Calculated properties

optB88-vdW run on zinc blende indium(III) phosphide (remark: without LO-TO splitting) finished: highest zone-center phonon = 286 cm⁻¹; vs experiment: highest zone-centre phonon 304 cm⁻¹ (at room temperature, by Raman scattering, on a single crystal)
GGA-PBE run on ferrite (iron) finished: elastic constant C12 = 143.9 GPa, elastic constant C44 = 97.10 GPa, largest spin moment on one atom = 2.188 μB, Poisson's ratio (Hill average) = 0.309, longitudinal speed of sound in a polycrystal = 5.994 km/s, transverse speed of sound in a polycrystal = 3.153 km/s; vs experiment: C12 135 GPa (bcc), C44 116 GPa (α (ferrite), single crystal), ordered moment 2.2 μB (for Fe, neutron scattering), Poisson's ratio 0.28 (welded), longitudinal speed of sound 5.95 km/s (polycrystal, 295 K), transverse speed of sound 3.22 km/s (soft iron)